formula  space group  system  expt.  functional  remark  result
NaVFeF$_{7}$  Cmcm  -  -  r2SCAN  -  largest atomic spin magnetic moment 4.240 μ_B
Si$_{3}$GeO$_{8}$  Pmmm  under uniaxial strain of +1% in the [100] direction  -  r2SCAN  -  distance from O to its farthest first-shell neighbor 1.881 angstrom; average transverse strain -0.300 %
V$_{2}$WO$_{8}$  Cm  -  -  PBE+U  -  net spin moment 0.0 μB per atom
BaPbTi2O6  Pmm2  +4.5% shear strain between [001] and [010]  -  PBEsol  -  strain energy E$_{s}$ 6.689 meV atom⁻¹; shearing stress 3.825 GPa
HfZrTi2N4  Pmmm  -  -  SevenNet-l3i5 (machine-learned potential)  -  bulk modulus K 258 GPa
Ru$_{3}$Co  Cmmm  -  -  LDA  doubtful  net spin moment 0.6 μB per atom
A-Gd$_{2}$O$_{3}$  -  under uniaxial strain of +2.4% in the [0001] direction  unstrained Gd2O3 (Ia-3): volume = 15.80 Å³/atom (293 K, diffraction)  SevenNet-0+D3(BJ) (machine-learned potential)  -  atomic volume 14 Å³/atom
W$_{2}$MoO$_{9}$  Cmmm  +2% isotropic strain within the (001) plane  -  PBE  doubtful: the gap is so narrow that the bands may be inverted  average electron effective mass 0.24 mₑ
CuInSTe  I2$_{1}$2$_{1}$2$_{1}$  -  -  PBE  -  atomic volume 26 Å³/atom
Se$_{3}$Cl$_{2}$  P2$_{1}$/c  under uniaxial strain of -1.2% in the [100] direction  -  r²SCAN+D3(BJ)  -  distance from Se to its farthest first-shell neighbor 2.513 angstrom; average transverse strain 0.254 %
NbCo2Al  P4/mmm  -  -  AM05  -  atomic volume 12 Å³/atom
ScInS$_{2}$Te  Imm2  -  -  PBEsol  doubtful  hole conductivity effective mass (directional harmonic mean) 3.277 mₑ
zinc-blende InAs  -  -1.5% isotropic strain within the (001) plane  -  MACE-MPA-0 (machine-learned potential)  -  lowest Γ-point phonon frequency excluding acoustic modes (imaginary reported as negative) 207.5 1/cm
YAlO$_{3}$  Imma  -  YAlO3 (Pnma): longitudinal speed of sound = 8.127 km/s (isotropic value from measured K)  PBEsol  -  hole conductivity effective mass (directional harmonic mean) 0.984 mₑ; modulus of rigidity (Hill average) 104.2 GPa; Young's modulus (Voigt–Reuss–Hill average) 266.4 GPa; Hill-averaged Poisson ratio 0.278; aggregate compressional wave velocity V$_{P}$ 7.925 km s⁻¹
TaVN2  P-6  -0.75% uniaxial strain along [0001]  -  PBE  doubtful  electronic density of states near the Fermi level (within about 0.4 eV) 0.252 states/eV per atom
W$_{4}$STe$_{7}$  P3m1  -  -  rev-vdW-DF2  doubtful  unit-cell parameter c 27.82 angstrom
Zn$_{5}$S$_{4}$Te  I$\bar{4}$m2  -1.5% isotropic strain within the (001) plane  -  LDA  -  strain energy E$_{s}$ 2.988 meV atom⁻¹; ⟨σ$_{∥}$⟩ (tension positive) -1.473 GPa
Fe$_{5}$Co$_{3}$  C2/m  -1.2% isotropic strain within the (001) plane  -  MEAM (force field)  -  strain energy E$_{s}$ 3.627 meV atom⁻¹; ⟨σ$_{∥}$⟩ (tension positive) -4.240 GPa
Ge$_{3}$SO$_{6}$  P2$_{1}$/m  -  -  rev-vdW-DF2  -  density 4.101 g/cm³; mean nearest-neighbour (NN) spacing 1.724 angstrom; lattice parameter a 6.675 angstrom; length of lattice vector b 5.478 angstrom; unit-cell parameter c 8.009 angstrom; β (conventional cell) 106.9 deg
Al$_{7}$GaAs$_{8}$  Pm  -  -  LDA  -  density 3.967 g/cm³; mean nearest-neighbour (NN) spacing 2.441 angstrom; lattice parameter a 6.909 angstrom; length of lattice vector b 3.990 angstrom; unit-cell parameter c 13.23 angstrom; β (conventional cell) 100.0 deg
BaPbF$_{6}$  R$\bar{3}$m  -  -  SevenNet-0 (machine-learned potential)  -  bulk modulus K 45 GPa
Mo$_{2}$Pt  R32  -  -  vdW-DF  -  electronic density of states near the Fermi level (within about 0.2 eV) 0.920 states/eV per atom
Si$_{2}$GeSn  Cm  applied [010]–[100] shear of +3.6%  -  PET-OMat-S (machine-learned potential)  -  strain energy E$_{s}$ 3.304 meV atom⁻¹; shearing stress 1.206 GPa
antifluorite Ca$_{2}$Ge  -  -  -  HSE06  -  calculated smallest valence-to-conduction band gap at the same k-point 1.093 eV
Co$_{4}$HfTaSi$_{4}$  Cmmm  -  -  r2SCAN  doubtful: it includes the strain energy of another functional's geometry  ΔH$_{f}$ -0.6 eV per atom
GaB3N3P  Pmm2  -  -  PBE0@PBE  -  calculated band gap E$_{g}$ 3.3 eV
Sc$_{4}$InN$_{5}$  C2/m  -  -  PBEsol0  -  calculated band gap E$_{g}$ 2.4 eV
W$_{2}$ReO$_{9}$  Cmmm  -  -  PBE  -  density 6.326 g/cm³; mean nearest-neighbour (NN) spacing 1.905 angstrom; lattice parameter a 7.463 angstrom; length of lattice vector b 12.85 angstrom; unit-cell parameter c 3.820 angstrom; ⟨d⟩ from the Re site to its 6 NNs 1.900 angstrom
YSc$_{3}$O$_{6}$  R3  +2.4% strain along the [0001] axis, no transverse cell relaxation  -  PBEsol  -  mean nearest-neighbour (NN) spacing 2.107 angstrom; smallest first-neighbour distance of yttrium 2.186 angstrom; distance from Y to its farthest first-shell neighbor 2.407 angstrom
ZrN  P6$_{3}$/mmc  starting model isostructural with NiAs  ZrN (NaCl type, Fm-3m): band gap = 0 eV (a metal, no gap)  revPBE  -  calculated band gap E$_{g}$ 0.0 eV
CsGeI$_{2}$Br  Pmmm  -1% isotropic strain within the (001) plane  -  PBEsol  -  distance from Cs to its farthest first-shell neighbor 4.826 angstrom; ε$_{zz}$ (z normal to the (001) plane) 0.673 %
CaPbTe$_{2}$  P4/mmm  +1.6% isotropic strain within the (001) plane  -  PBE  -  atomic volume 35 Å³/atom